When NbGeC₂ in P3m1 is calculated with WC, the density of states within about 0.4 eV of the Fermi level is 0.225 states/eV per atom.
When barium iron niobate (Ba₂FeNbO₆) in P4/mmm (P4/mmm ordering, 33% unlike pairs) is calculated with TPSS, the density of states within about 0.4 eV of the Fermi level is 0.204 states/eV per atom, the spin polarisation near the Fermi level is -43.32 % and the largest spin moment on one atom is 3.456 μB.
When Mo₃W₄N₇ in P-6m2 (P-6m2 ordering, 7% unlike pairs) is calculated with PBEsol, the density of states within about 0.4 eV of the Fermi level is 0.527 states/eV per atom and the energy relative to the P-6m2 order with 21% unlike pairs is 10.16 meV/atom.
When Sn₄C₃Ge in P6₃mc is calculated with rev-vdW-DF2, the density of states within about 0.4 eV of the Fermi level is 0.188 states/eV per atom.
We ran PBEsol on NiFe₃Li₄O₈ in R-3m (remark: doubtful) and found that its density of states within about 0.4 eV of the Fermi level is 0.646 states/eV per atom and its spin polarisation near the Fermi level is -62.11 %.
When ordered TiSnS₂.₅Se₁.₅ in Pm (lattice fixed to that of Zr₂Sn₂S₅Se₃) is calculated with rev-vdW-DF2, the density of states within about 0.4 eV of the Fermi level is 0.327 states/eV per atom.
We ran PBE on Fe₄LaP₁₂ in Im-3 and found that its density of states within about 0.4 eV of the Fermi level is 0.309 states/eV per atom.
We ran r2SCAN on Ga₄Mn in Im-3m (under biaxial strain of +2.4% in the (001) plane) and found that its density of states within about 0.4 eV of the Fermi level is 0.252 states/eV per atom, its largest spin moment on one atom is 2.070 μB and its mean in-plane stress, positive in tension is 4.051 GPa. When Ga4Mn (Im-3m) is measured, the ordered moment is 0.8 μB (for Mn, at 1.5 K, by neutron powder diffraction, on a polycrystal).
When ordered Zr₀.₂₅Hf₀.₇₅Si₂ in Cm is calculated with PBEsol, the density of states within about 0.4 eV of the Fermi level is 0.247 states/eV per atom.
We ran r2SCAN+D3(BJ) on Bi₈Se₃P in P3m1 and found that its density of states within about 0.4 eV of the Fermi level is 0.512 states/eV per atom.
We ran PBE on TiW₂NbSe₈ in P3m1 and found that its density of states within about 0.4 eV of the Fermi level is 0.334 states/eV per atom.
When Ir₆NbGe₆ in P6/mmm is calculated with RPBE, the density of states within about 0.4 eV of the Fermi level is 0.411 states/eV per atom.
When Al₂NbTi in P3m1 is calculated with PBEsol, the density of states within about 0.4 eV of the Fermi level is 0.860 states/eV per atom.
We ran PBE on ScTiN2 in P4/mmm and found that its density of states within about 0.4 eV of the Fermi level is 0.281 states/eV per atom.
When CdSnS₂ in P4mm (under 2 GPa) is calculated with rVV10 (remark: doubtful), the density of states within about 0.4 eV of the Fermi level is 0.162 states/eV per atom.
When Pb2CGe in P3m1 is calculated with PBEsol, the density of states within about 0.4 eV of the Fermi level is 0.308 states/eV per atom.